Computed values

According to DFT-r2SCAN, Y6Ni2Hg (Immm) has a formation energy of -0.33 eV atom⁻¹.
At the DFT (LDA) level, Y₃₁RhAg₃₂ intermetallic (Im3̄m) shows a volume per atom of 21.9 Å³/atom.
According to r2SCAN+rVV10, the (221) face of Cu₂ZnSiTeSe₃ (Cm) has a surface energy γ of 0.56 J m⁻².
At the r2SCAN+rVV10 level, olivine-type calcium thiosilicate shows a D_calc of 2.30 g/cm^3, an E_hull (compound itself excluded from the hull) of -33 meV atom⁻¹ and an atomization energy per atom of 4.86 eV atom⁻¹.
According to r2SCAN+rVV10, BiSbTe3 (R3m) has a D_calc of 6.87 g/cm^3, an E_hull (compound itself excluded from the hull) of 6 meV atom⁻¹ and an atomization energy per atom of 2.74 eV atom⁻¹.
At the DFT-r2SCAN level, CeRhZn₂ intermetallic (Cmcm) (remark: the magnetic order is undecided) shows a magnetization M of 0.00 Bohr magnetons per atom.
At the an optimally tuned hybrid (PBE-based, with a spin-orbit correction) level, KZn(CO3)F (P-6c2) shows a computed difference between the minimum direct gap and the fundamental gap with the optimally tuned hybrid functional of 0.00 eV.
When SrIn2O4 (Pnma) is measured, the band gap is 3.67 eV (orthorhombic, powder, diffuse reflectance). According to DFT-HSE06, CaFe2O4-type strontium indate has a computed smallest direct band-gap energy E_g,dir of 3.52 eV.